Computed values

LuGaO3 in C2/m | mBJ | calculated band gap 5.2 eV
ScBi₃Ru₂O₉ in C2/m | rMS-RPBEl | calculated band gap 0.0 eV
YPb₂TaO₆ in I4/m, pressurized to 6 GPa | AM05 | calculated band gap 1.9 eV
MgCu₂SiSSe₃ in Cm, (001) biaxial strain, ε = +1.6% | HSE | calculated band gap 2.2 eV
CaNi4In2Sn in R-3m | GGA-PBEsol | calculated band gap 0.0 eV
FePt4PdAs in P4/mmm | N12 | calculated band gap 0.0 eV
KAu₂As in Cmcm | r²SCAN | calculated band gap 1.0 eV
Au₂Ag₂In in C2/c | GGA-PBEsol | calculated band gap 0.0 eV
chalcopyrite cadmium tin phosphide in I-42d, (001) biaxial strain, ε = +3% | DFT-LDA | calculated band gap 0.0 eV [measured: unstrained CdSnP2 (I-42d): band gap 1.17 eV]
Sn₂Ge₃C in P3m1 | BLYP | calculated band gap 0.0 eV
AgZnIn2 in R-3m, +2.4% biaxial strain in the (0001) plane, other dimensions held | r²SCAN | calculated band gap 0.0 eV
tetraarsenic pentasulfide in P2₁/m | optPBE-vdW | calculated band gap 1.7 eV
MgZn₂SeTe₂ in P3m1 | HSE | calculated band gap 1.5 eV
Sc₃AsOS₂ in C2/m | HSE | calculated band gap 0.6 eV
WSn₄C₅ in P3m1 | r²SCAN | calculated band gap 0.0 eV
Sb2Te3 in P-3m1, +3% uniaxial strain along [1-100], other dimensions held | HSE06+D3 | calculated band gap 0.6 eV [measured: unstrained Sb2Te3 (rhombohedral, R-3m): band gap 0.3 eV]
silane in C2/c, pressurized to 2 GPa | evGW@r2SCAN | calculated band gap 8.8 eV
C2H6Br5SeTa in Cmc21 | SCAN+rVV10 | calculated band gap 2.2 eV
CoW₃ in Fm-3m | AM05 | calculated band gap 0.0 eV
TaCuSi in P6₃/mmc, cell parameters taken from HfCuSi | OFR2 | calculated band gap 0.0 eV
C₁₆H₂₄Br₄CuN₂ in C2, cell parameters taken from C₁₆H₂₄Cl₄CuN₂ | HSE06+D3 | calculated band gap 2.3 eV
Cu₂HgSnS₂Se₂ in P1, pressurized to 4 GPa | r2SCAN+D3(BJ) | calculated band gap 0.0 eV
CaAl₂As₂ in R-3m | N12 | calculated band gap 0.0 eV
Al₂GaP₂As in I4mm | HSE03 | calculated band gap 0.0 eV
Mg₅Ni₃O₈ in R-3m, uud spin arrangement | r²SCAN | calculated band gap 2.6 eV
zinc sulfide in P6₃mc, [1-100] axis strained uniaxially by +1.5% | r²SCAN | calculated band gap 2.7 eV [measured: unstrained ZnS (β, zincblende, F-43m): band gap 3.84 eV]
Co₃PdPt₂ in Amm2, ferromagnetic (110) planes stacked antiferromagnetically | r²SCAN | calculated band gap 0.0 eV
PtZn8 in I4/mmm, +2% biaxial strain in the (001) plane | r²SCAN | calculated band gap 0.0 eV
Zn₂InSn₂ in I4/mmm | HSE | calculated band gap 0.0 eV
Ni₄GeS₄Se in R3m | N12 | calculated band gap 0.0 eV
Po₃AsP in P2/c, (100) biaxial strain, ε = +2.25% | r2SCAN+rVV10 | calculated band gap 0.0 eV
CrFe₃Te₄ in P-43m, -3% biaxial strain parallel to (001), zero out-of-plane strain | GGA-PBEsol | calculated band gap 0.0 eV